[DFT (LDA)] beta-GaS: formation energy = -0.67 eV per atom; vs experimental value: formation enthalpy = -210 kJ/mol (298 K)
[vdW-DF3-opt2] cubic Rb2TeBr6: calculated least direct gap = 2.06 eV
[B3LYP] 1T-FeI2 (remark: it relaxed far from the starting structure): formation energy = -0.58 eV per atom; vs experimental value: formation enthalpy = -113 kJ/mol (298 K)
[PBE0] YNiSi3 (Cmmm): volume = 16.1 Å³ per atom; vs experimental value: YNiSi3 (Amm2): volume = 16.59 Å³/atom (diffraction)
[rVV10] PbFeO(BO3) (Pnma): elastic constant C33 = 145 GPa, elastic constant C44 = 61.8 GPa, elastic constant C66 = 29.6 GPa
[revPBE+D3] tetragonal BiOCl (P4/nmm): lattice constant a = 3.908 Å, lattice constant c = 7.263 Å; vs experimental value: a = 3.887, c = 7.354 Å (bismoclite)
[MS2] dhcp La (P63/mmc): spin moment of La = 0.00 μB
[DFT (r2SCAN)] BaMn2Sb2 (I4/mmm): longitudinal speed of sound = 3.40 km/s, transverse speed of sound = 1.88 km/s, Debye temperature = 203 K; vs experimental value: Debye temperature = 202 K (tetragonal ThCr2Si2-type, calorimetric, heat capacity)